DFT results

According to r2SCAN+D3(BJ), a neutral sulfur vacancy defect (site 2 of 3) in WNbS$_{3}$Te in Pm (36-atom cell, from the pure elements) has an energy of formation of 3.3 eV.
At the PBEsol level, Ga$_{3}$V$_{4}$Si$_{5}$ in P1 (remark: doubtful: the reference from which the result counts may be unsound) shows an excess enthalpy over a mechanical mixture of Fddd VGa$_{2}$ and Fddd VSi$_{2}$ of -11.85 meV per atom.
At the HSE06 level, In$_{3}$Pt$_{2}$RhMg$_{3}$ in P$\bar{6}$2m shows a DOS near E$_{F}$ (about ±0.2 eV) of 0.401 states/eV per atom.
According to PBEsol, an aluminum atom occupying an iron lattice site in ZnPdRhFe in F$\bar{4}$3m (1 in 8) has a unit cell dimension a of 5.972 Å, a mean dopant-site bond length (CN = 8) of 2.572 Å and a change in average atomic volume of 0.080 %.
At the LDA level, the (001) facet of HgTl$_{2}$SiSe$_{4}$ in I$\bar{4}$2m (13.4 Å film) shows a work function φ of 5.6 eV.
According to r2SCAN+SOC, the (100) facet of Cu$_{2}$Ge in P4/nmm (9.2 Å film) has a work function φ of 4.7 eV.
At the mTASK level, Ga3Al2As3Sb2 in Cm shows a computed largest gap near E$_{F}$ of 1.667 eV and a computed energy of the lowest unoccupied state relative to the highest occupied state of 1.667 eV.
According to BEEF-vdW, the (0001) facet of Co$_{4}$Fe in R$\bar{3}$m (12.0 Å film) has a computed band gap of 0.0 eV.
At the LDA level, neutral interstitial sulfur in ordered SnS$_{1.25}$Te$_{0.75}$ in P3m1 (36-atom cell, from the pure elements) (remark: doubtful: it includes the strain energy of another functional's geometry) shows an energy of formation of -0.1 eV.
According to PBEsol+DMFT, Os substituting for Fe in Ru3FeGa2 in P4/mmm (1 in 4) has a maximum long-time d-shell magnetic moment in the paramagnetic phase of 2.434 μB and a largest instantaneous d-shell moment m$_{inst}$ of 2.728 μB.
According to r²SCAN, neutral interstitial lithium in ReLi$_{2}$O$_{3}$ in R$\bar{3}$c (48-atom cell) (remark: doubtful) has a DOS near E$_{F}$ (about ±0.4 eV) of 0.137 states/eV per atom, a spin polarization near the Fermi level of -60.13 %, a total spin moment per cell of 17 μB and a largest atomic spin magnetic moment of 1.680 μB.
At the r²SCAN level, PtCo in R3m shows an average volume per atom of 13 Å3/atom. In the lab, PtCo (P4/mmm) shows a volume of 13.34 Å³/atom (diffraction).
According to HSE06, tetragonal YSi$_{2}$ has a DOS near E$_{F}$ (about ±0.2 eV) of 0.368 states/eV per atom.
At the PBEsol level, Ni$_{5}$Ru in Pmmn shows a net spin moment of 0.4 Bohr magnetons per atom.
At the MACE-MPA-0 (machine-learned potential) level, a copper atom occupying a platinum lattice site in AlPt$_{2}$ in Fm$\bar{3}$m (1 in 16) shows a ΔE$_{sub}$ of 1.1 eV.
At the HSE06 level, the (110) facet of Heusler AlNi$_{2}$Hf (10.6 Å film) shows a work function φ of 4.1 eV.